[HSE06] BaEu2NiO5 (Immm), (100) surface, 3.8 Å film (remark: doubtful): calculated band gap = 1.33 eV
[PBEsol] Sc4Zn3Al (R-3m), neutral Sc vacancy (14-fold site), 32-atom cell, from the pure elements: formation energy = 2.35 eV
[PBEsol] hexagonal Nb3MoN4 (P-6m2): density of states within about 0.4 eV of the Fermi level = 0.339 states/eV per atom
[PET-MAD-S 1.6 (machine-learned potential)] tetragonal Nb4CuSi (P4/mcc), Au_Cu, 1-in-4 replacement: substitution energy = -0.27 eV
[HSEsol] sillimanite (Al2SiO5), Sn_Si, 1-in-4 replacement: calculated widest gap near the Fermi level = 5.728 eV, calculated gap between filled and empty levels = 5.728 eV; vs experiment: undoped Al2SiO5 (Pnma): band gap 9.1 eV (single crystal, XPS valence edge plus core-level electron energy loss onset)
[r²SCAN+D3(BJ)-ATM] ferroelectric RbH2PO4, F_O (next to 1 H and 1 P), 1-in-16 replacement: substitution energy = 3.35 eV
[LDA] tetragonal GeS2 (P4_2/nmc), Cr_Ge, 1-in-8 replacement (remark: doubtful: the moment doesn't fit the electron count, so bands are partly filled on this k-mesh): net spin moment of the cell = 0.889 μB, largest spin moment on one atom = 0.949 μB
[rVV10] monoclinic PdSeO3 (C2/m), 2D slab, 1-layer-thick film: mean distance to the nearest neighbour = 1.808 Å, height between the outermost atoms = 4.492 Å, lattice constant a = 6.485 Å, lattice constant b = 7.307 Å
[HSEsol] monoclinic WMoSTe3 (P2_1/m): onset of strong absorption (10 per μm) = 1.667 eV, reflectance at 589 nm = 42.61 %, refractive index at 589 nm = 4.547, extinction coefficient at 589 nm = 0.959, refractive index at 193 nm = 1.476, extinction coefficient at 193 nm = 2.172
[LDA] YHfIr2 (P4/mmm), (110) surface, 6.8 Å film: density of states within about 0.2 eV of the Fermi level = 0.559 states/eV per atom
[PBEsol] Y6Zn5Al (Cmmm): formation energy = -0.37 eV per atom
[PBEsol] hexagonal NpBr3(0001) slab (P6_3/m), 4.4 Å thick film: magnetic moment = 1.00 μB per atom